Simulation summary

Formula, Symmetry, expt., Functional, Volume [Å³/atom]
Li2MgGa, R-3m, -, r2SCAN, 17.4
tetragonal TlS, #140, volume 25.76 Å³/atom (diffraction), r²SCAN+rVV10, 25.8
VP2, C2/m, -, r2SCAN, 13.6
Be₂SnGeP₄, #31, -, r2SCAN, 18.7
Bi4Po2S, R-3m, -, optB86b-vdW, 33.5
Cs2Co2PtTe6, P21/c, -, PBEsol, 30.9
Ti2MnNi3Sb3, C2, -, r2SCAN, 17.2
AuO2, P42/mnm, -, r2SCAN, 11.8
ilmenite-type CaSnO₃, -, volume 13.29 Å³/atom (diffraction), HSE06, 13.3
Cs₂BeTiO₄, #216, -, PBE0, 16.2
GaRhMo3O8, Cc, -, r²SCAN+U, 11.6
CaIn₅Pb₂, #123, -, r2SCAN, 27.5
TiGeO4, Pmn21, -, r2SCAN, 9.9
Cr₃O₄, #141, -, r²SCAN+U, 10.4
Cd2GeAs4, Pnma, volume 24.12 Å³/atom (diffraction), r²SCAN+rVV10, 24.3
Ga4Te3Se3, P1, -, r²SCAN+rVV10, 28.1
Cs₄B₆Sb₁₁, #196, -, HSE06, 36.7
Cu₈ZnCoTa₆O₂₄, #148, -, r²SCAN+U, 10.8
HoCu₃CrTi₃O₁₂, #148, -, r²SCAN+U, 10.0
Mn₃Al, #139, -, r2SCAN, 13.4
SrCoN, #63, -, r2SCAN, 18.7
V₂SiTe₄, #2, -, r²SCAN+rVV10, 24.3
CoSbTe, P21/c, -, r2SCAN, 20.9
CsHgBSe₃, #63, -, HSEsol, 34.3